With GGA-PBEsol, we obtain for orthorhombic IrPtSi2 (space group No. 31) a DOS within ~0.2 eV of EF of 0.130 states/eV per atom.
With GGA-PBEsol, we obtain for ε-Ag3Sn (space group No. 59) (under biaxial strain of -0.8% in the (001) plane) a mean atomic volume of 18.0 Å3/atom. Experimentally, unstrained Ag3Sn (Pmmn) has a volume of 18.49 Å³/atom (diffraction).
Calculations on zinc blende BP (under biaxial strain of +0.75% in the (001) plane) with GGA-PBE yield a wavenumber of the lowest-lying optical phonon at the Brillouin zone centre (negative if imaginary) of 789.6 1/cm and a direction-averaged optical dielectric constant of 9.166. Experimentally, unstrained BP (zincblende, F-43m) has an electronic permittivity of 8.6.
Calculations on orthorhombic FeCoPtNi (space group No. 47) with GGA-PBE yield a DOS within ~0.2 eV of EF of 0.677 states/eV per atom, a spin polarization near the Fermi level of -53.68 %, a Hill shear modulus of 102.1 GPa, an E_Hill of 262.9 GPa and a maximum local spin moment of 2.891 μB.
Calculations on tetragonal ZnCd2F2Br4 (space group No. 123) with r²SCAN yield a ρ of 4.328 g/cm3, a nearest-neighbor distance averaged over all atoms of 2.351 Å, a lattice parameter a of 7.838 Å and a c of 8.091 Å.
Calculations on tetrataenite (NiFe) with GGA-PBEsol yield a wavenumber of the lowest-lying optical phonon at the Brillouin zone centre (negative if imaginary) of 212.8 1/cm.
Calculations on orthorhombic CdZr2NiIn (space group No. 65) with GGA-PBE yield a ρ of 7.831 g/cm3, a nearest-neighbor distance averaged over all atoms of 2.684 Å, a lattice parameter a of 10.57 Å, a length of lattice vector b of 10.88 Å, a c of 3.453 Å and a Cd-site bond length averaged over the 9 nearest neighbours of 2.996 Å.
Calculations on hexagonal ZrNbN2 (space group No. 187) (+3% biaxial strain parallel to (0001), zero out-of-plane strain) with GGA-PBE yield a wavenumber of the lowest-lying optical phonon at the Brillouin zone centre (negative if imaginary) of 130.0 1/cm.